Task: estimate the r2SCAN result for Na4Pt4CdSn (space group C2, #5).
Answer: E_f -0.3 eV per atom

Q: What does r²SCAN+U+rVV10 give for K2MnAuF8 (space group C2/m, #12)?
A: The atomic volume is 16 Å^3/atom.

Task: estimate the HSE06+D3 result for TiSCl (space group Pmmn, #59).
Answer: atomic volume 20 Å^3/atom

Task: estimate the r²SCAN+U result for Sr2FeRuO6 (space group I4/mmm, #139).
Answer: atomic volume 12 Å^3/atom

Q: What does r²SCAN+rVV10 give for Rb2CuRhBr6 (space group Fm-3m, #225)?
A: The mass per unit volume is 5.04 g cm⁻³, the ΔE vs. competing phases is 33 meV atom⁻¹ and the cohesive energy of the solid is 3.13 eV per atom.

Task: estimate the r²SCAN+rVV10 result for Pb6Al2Ge6O21 (space group P321, #150).
Answer: E_f -1.9 eV per atom

Task: estimate the r²SCAN+rVV10 result for CsFe2Te3 (space group Cmcm, #63).
Answer: largest site-resolved magnetic moment 3.21 Bohr magnetons, magnetisation μ0M 0.00 T and energy of the lowest non-ferromagnetic order relative to the ferromagnetic state -325 meV per magnetic atom

Task: estimate the r2SCAN result for GdMg4Tl3 (space group Amm2).
Answer: atomic volume 25 Å^3/atom

Task: estimate the r2SCAN result for CaEr2O4 (space group Pnma, #62) (remark: 4f moments left out).
Answer: net magnetization 0.0 μ_B/atom

Q: What does r2SCAN give for LiBePO4 (space group I-4, #82)?
A: The net magnetization is 0.0 μ_B/atom.

Task: estimate the r²SCAN+rVV10 result for LiBe2(BO3)Cl2 (space group R3, #146).
Answer: E_f -2.5 eV per atom

Q: What does r²SCAN+U give for Eu2H2(BH4)Cl (space group Cm, #8)?
A: The energy of the trivalent state relative to the divalent state is 2.02 eV per ion and the relative volume decrease for the 2+ → 3+ valence transition is 3.4 %.

Q: What does HSEsol give for CaAl2Se4 (space group I422, #97)?
A: The net magnetization is 0.0 μ_B/atom.

In the lab, GeO2 (P42/mnm) shows a thermal conductivity of 52.9 W/(m K) (film, 1100 nm, along c, 300 K, time-domain thermoreflectance).
Task: estimate the Slack's formula on r²SCAN's elastic constants result for rutile GeO2 (space group P42/mnm).
Answer: κL (Slack, 300 K) 44.2 W/m-K

Task: estimate the r²SCAN+rVV10 result for Cs2LiYF6 (space group Fm-3m, #225).
Answer: mass per unit volume 4.76 g cm⁻³, ΔE vs. competing phases 13 meV atom⁻¹ and cohesive energy of the solid 4.91 eV per atom

Q: What does r²SCAN+D4 give for Si2H6ICl (space group Cm)?
A: The mass per unit volume is 2.04 g cm⁻³ and the ΔE vs. competing phases is 4 meV atom⁻¹.